Calculated properties

According to r2SCAN meta-GGA, D019 Co₃W has a density of electronic states g(E) within roughly 0.2 eV on either side of the Fermi level of 0.588 states/eV per atom, a spin polarisation in the vicinity of the Fermi level of 18.57 % and a maximum spin magnetic moment on a single atom of 0.737 Bohr magnetons.

According to DFT (PBEsol), TaSiP (#129) has a density of electronic states g(E) within roughly 0.2 eV on either side of the Fermi level of 0.245 states/eV per atom, a Hill shear modulus of 112.6 GPa, a Young's modulus E in the Hill approximation of 282.3 GPa, an elastic stiffness c11 of 330.0 GPa, an elastic stiffness c12 of 121.3 GPa and an elastic stiffness c13 of 96.64 GPa.

At the v2-sregTM level, LiTiPb2O6 (I4/m) shows a density of electronic states g(E) within roughly 0.2 eV on either side of the Fermi level of 0.305 states/eV per atom.

Experiment gives Ni3Co (alloy, Fm-3m) an ordered moment of 1.9 μB (for Co, neutron diffuse scattering). At the r2SCAN-L level, Ni₃Co (#139) shows a density of electronic states g(E) within roughly 0.2 eV on either side of the Fermi level of 1.203 states/eV per atom, a spin polarisation in the vicinity of the Fermi level of -74.55 % and a maximum spin magnetic moment on a single atom of 1.760 Bohr magnetons.

According to DFT (PBEsol), FeKO₃ (#221) has a density of electronic states g(E) within roughly 0.2 eV on either side of the Fermi level of 0.364 states/eV per atom, a spin polarisation in the vicinity of the Fermi level of -43.39 %, a Hill shear modulus of 96.19 GPa, a Young's modulus E in the Hill approximation of 232.2 GPa, an elastic stiffness c11 of 268.5 GPa and an elastic stiffness c44 of 92.30 GPa.

At the r2SCAN meta-GGA level, MoV₂O₆ (#162) (at the lattice parameters of Ta₂MoO₆) (remark: doubtful: the average over energy may be far from the value at the Fermi level itself, and can even change the other way) shows a density of electronic states g(E) within roughly 0.2 eV on either side of the Fermi level of 0.359 states/eV per atom.

According to r2SCAN-L, Bi₃Cd₄Cs (#123) has a density of electronic states g(E) within roughly 0.2 eV on either side of the Fermi level of 0.134 states/eV per atom.

According to r2SCAN meta-GGA, RuCoP₂ (#11) (ε = +1% along [010], all other strain components zero) has a density of electronic states g(E) within roughly 0.2 eV on either side of the Fermi level of 0.280 states/eV per atom, a strain energy of 1.103 meV/atom and a uniaxial stress (tension positive) of 3.140 GPa.

At the AM05 level, GaPd₅Zr (#123) (ε = +2% along [001], all other strain components zero) shows a density of electronic states g(E) within roughly 0.2 eV on either side of the Fermi level of 0.188 states/eV per atom.

At the DFT-LDA level, Ti3Si (Cmcm) shows a density of electronic states g(E) within roughly 0.2 eV on either side of the Fermi level of 0.757 states/eV per atom.

According to rVV10, Sn3Se2Te4 (P-3m1) has a density of electronic states g(E) within roughly 0.2 eV on either side of the Fermi level of 0.622 states/eV per atom.

According to SCAN+rVV10, PtPd₂Yb (#123) (+1.6% equibiaxial strain in (001)) has a density of electronic states g(E) within roughly 0.2 eV on either side of the Fermi level of 0.826 states/eV per atom, an average v_F of 3.847 10⁵ m/s, a strain energy of 4.302 meV/atom and a direction-averaged in-plane stress σ_ip (positive for tension) of 2.298 GPa.

At the r2SCAN meta-GGA level, Fe₆Mn (#12) (+3% [010] uniaxial strain) (remark: not the ground state; doubtful: it relaxed to a cell whose proportions differ from the given one's by over 8%) shows a density of electronic states g(E) within roughly 0.2 eV on either side of the Fermi level of 0.826 states/eV per atom, a spin polarisation in the vicinity of the Fermi level of -66.02 %, a maximum spin magnetic moment on a single atom of 3.530 Bohr magnetons, a strain energy of 6.201 meV/atom and a uniaxial stress (tension positive) of 4.402 GPa.

At the BLYP level, Ga₂CuPt₄La (#12) (-0.75% equibiaxial strain in (001)) shows a density of electronic states g(E) within roughly 0.2 eV on either side of the Fermi level of 0.393 states/eV per atom.

At the r2SCAN meta-GGA level, B20 CrGe (#198) shows a density of electronic states g(E) within roughly 0.2 eV on either side of the Fermi level of 0.530 states/eV per atom, a spin polarisation in the vicinity of the Fermi level of -41.82 % and a maximum spin magnetic moment on a single atom of 2.096 Bohr magnetons.

According to vdW-DF-cx, PbCd₂ (#225) has a density of electronic states g(E) within roughly 0.2 eV on either side of the Fermi level of 0.307 states/eV per atom, an average v_F of 9.865 10⁵ m/s, an elastic stiffness c11 of 40.78 GPa, an elastic stiffness c12 of 42.54 GPa and an elastic stiffness c44 of 0.32 GPa.

At the r2SCAN meta-GGA level, TaW4Co4 (I4/mmm) shows a density of electronic states g(E) within roughly 0.2 eV on either side of the Fermi level of 1.298 states/eV per atom.

According to DFT (PBEsol), MoNaF₆ (#225) (remark: doubtful: the average over energy may be far from the value at the Fermi level itself, and can even change the other way) has a density of electronic states g(E) within roughly 0.2 eV on either side of the Fermi level of 0.978 states/eV per atom.

According to HSE06 hybrid DFT, Pd8TeS (P-4) (+1.5% shear strain between [110] and [001]) has a density of electronic states g(E) within roughly 0.2 eV on either side of the Fermi level of 0.339 states/eV per atom, a strain energy of 0.448 meV/atom and a shear stress of 0.597 GPa.

At the WC level, Ti2NbSb (Ama2) shows a density of electronic states g(E) within roughly 0.2 eV on either side of the Fermi level of 1.443 states/eV per atom.

According to DFT (PBEsol), NbTaZr₂Ge₂ (#71) (-1.2% equibiaxial strain in (001)) (remark: doubtful: the average over energy may be far from the value at the Fermi level itself, and can even change the other way) has a density of electronic states g(E) within roughly 0.2 eV on either side of the Fermi level of 0.454 states/eV per atom.

According to HSE06+D3(BJ), NbHf₂S₅Te (#8) (-1.5% [100] uniaxial strain) has a density of electronic states g(E) within roughly 0.2 eV on either side of the Fermi level of 0.269 states/eV per atom.

At the DFT-LDA level, Zn₂Pd₂Ba₃ (#71) shows a density of electronic states g(E) within roughly 0.2 eV on either side of the Fermi level of 0.585 states/eV per atom.

At the DFT (PBEsol) level, Ni₂Pt₂Fe₃Mn₃ (#99) (at 1.5 GPa) shows a density of electronic states g(E) within roughly 0.2 eV on either side of the Fermi level of 0.811 states/eV per atom, a spin polarisation in the vicinity of the Fermi level of -4.04 % and a maximum spin magnetic moment on a single atom of 3.497 Bohr magnetons.